| Formula | Symmetry | Case | experiment | Method | Remark | Result |
|---|---|---|---|---|---|---|
| Bi2Cu2AgNi3 | Pmm2 | uniaxial strain ∥ [010]: -2.4% | - | SevenNet-0 (machine-learned potential) | doubtful: it relaxed to a cell whose proportions differ from the given one's by over 8% | energy relative to the unstrained cell 1.120 meV/atom; uniaxial stress, positive in tension -0.871 GPa |
| ordered MgGe0.5Si0.5O3 | R3 | strained +4.5% in shear between [11-20] and [0001] | - | DFT-PBEsol | - | computed band gap 4.19 eV |
| Si8C7Ge | P3m1 | P = 4 GPa | - | DFT-PBE | - | density of states within about 0.4 eV of the Fermi level 0.108 states/eV per atom |
| C2Si3 | R-3m | - | - | DFT-r2SCAN | - | density of states within about 0.2 eV of the Fermi level 0.223 states/eV per atom |
| InAg2 | Cm | -1.2% (001) biaxial strain | - | DFT-r2SCAN | - | density of states within about 0.2 eV of the Fermi level 0.253 states/eV per atom; energy relative to the unstrained cell 2.155 meV/atom; mean in-plane stress, positive in tension -1.340 GPa |
| TiZrHfN3 | P3m1 | -0.5% (0001) biaxial strain | - | SCAN | - | density of states within about 0.2 eV of the Fermi level 0.328 states/eV per atom |
| WTa5C2N4 | Cm | - | - | DFT-PBE | - | density 13.88 g/cm³; mean distance to the nearest neighbour 2.083 Å; lattice constant a 10.49 Å; lattice constant b 5.834 Å; lattice constant c 5.250 Å; β of the conventional cell 119.5 ° |
| HfTiS4 | P-3m1 | - | - | optB88-vdW | - | volume 20.9 Å³ per atom |
| cubic perovskite SnPbO3 | - | at the lattice parameters of CaSnO3 | - | RPBE | - | mean electron effective mass 0.22 electron masses |
| L12 LaSn3 | Pm-3m | - | volume = 27.17 Å³/atom (diffraction) | DFT-r2SCAN | - | volume 27.6 Å³ per atom |
| Ba2Ti2Se3Te3 | P-6m2 | on the lattice of Ba2Zr2Se3Te3 | - | DFT-r2SCAN | - | density of states within about 0.2 eV of the Fermi level 0.381 states/eV per atom |
| body-centered cubic Mo | - | P = 10 GPa | - | LDA (VWN) | - | density of states within about 0.2 eV of the Fermi level 0.627 states/eV per atom; mean Fermi velocity 8.107 10⁵ m/s |
| BaNiF4 | Cmc21 | - | ordered moment = 1.96 μB (orthorhombic, for Ni, 4.2 K) | DFT-PBE | - | largest spin moment on one atom 1.702 μB |
| VTa3O10 | Amm2 | - | - | DFT-r2SCAN | doubtful | mean electron effective mass 1.54 electron masses |
| Pt18Ir3V7 | P-3m1 | - | - | DFT-PBE | - | net magnetic moment 0.24 μB per atom |
| ordered Sn0.125Ge0.125Si0.75 | R3m | - | - | DFT (LDA) | - | elastic Debye temperature 478.5 K |
| Al2B2N3As | Cm | - | - | DFT (LDA) | - | formation energy -0.80 eV per atom |
| TaRe | Cmmm | - | - | DFT (LDA) | - | volume 15.6 Å³ per atom |
| InCd3 | Pm-3m | on the lattice of NbCd3 | - | DFT-PBEsol | - | density of states within about 0.2 eV of the Fermi level 0.284 states/eV per atom; mean Fermi velocity 15.38 10⁵ m/s; shear modulus (Hill average) 18.08 GPa; Young's modulus (Hill average) 51.68 GPa; elastic constant C11 176.0 GPa; elastic constant C12 94.33 GPa |
| C3Si | P3m1 | strained +1.2% in shear between [0001] and [1-100] | - | Tersoff (force field) | - | energy relative to the unstrained cell 0.797 meV/atom; shear stress 2.420 GPa |
| cubic Heusler GaMnNi2 | - | - | - | PET-OMat-S (machine-learned potential) | - | lowest optical phonon at the zone centre (negative if imaginary) 159.4 cm⁻¹ |
| Ag2LiCl6 | P321 | - | - | PBE+D3(BJ) | doubtful: it includes the strain energy of another functional's geometry | formation energy -0.66 eV per atom |
| ordered AlAs0.5P0.5 | P3m1 | +3% (10-10) biaxial strain | - | DFT-PBEsol | - | volume 22.6 Å³ per atom |
| Zr2LaKO6 | P4/mmm | - | - | SevenNet-l3i5 (machine-learned potential) | - | volume 14.6 Å³ per atom |
| MoNb2TiN4 | P3m1 | -0.5% (11-20) biaxial strain | - | DFT-PBEsol | - | computed band gap 0.00 eV |
| NbO | Pm-3m | -1% biaxial strain in the (001) plane | unstrained NbO (Pm-3m): volume = 12.44 Å³/atom (diffraction) | MACE-MPA-0 (machine-learned potential) | - | volume 12.6 Å³ per atom |
| Zn2Ag2LaNa | Cm | uniaxial strain ∥ [010]: -1.6% | - | DFT-PBEsol | - | volume 21.2 Å³ per atom |
| LiAsO2 | R-3m | - | - | MACE-MPA-0 (machine-learned potential) | - | elastic constant C44 22.38 GPa; Poisson's ratio (Hill average) 0.371; longitudinal speed of sound in a polycrystal 4.752 km/s; transverse speed of sound in a polycrystal 2.152 km/s; elastic Debye temperature 323.9 K |
| SnAlCu3Ag3 | Pm | +2.4% (001) biaxial strain | - | MACE-MPA-0 (machine-learned potential) | - | volume 16.1 Å³ per atom |
| Mg2LaKO4 | P4/mmm | -1.5% (001) biaxial strain | - | PET-OMat-S (machine-learned potential) | - | energy relative to the unstrained cell 6.512 meV/atom; mean in-plane stress, positive in tension -4.807 GPa |
| Ca3PBi | Pm-3m | - | - | HSEsol | - | computed smallest direct gap 0.620 eV |
| TiAs | P63/mmc | started as P63/mmc | a = 3.64, c = 12.06 Å (powder) | DFT-PBE | - | lattice constant a 3.651 Å; lattice constant c 12.10 Å; density 5.841 g/cm³; mean distance to the nearest neighbour 2.568 Å; shortest distance from Ti to another atom 2.541 Å |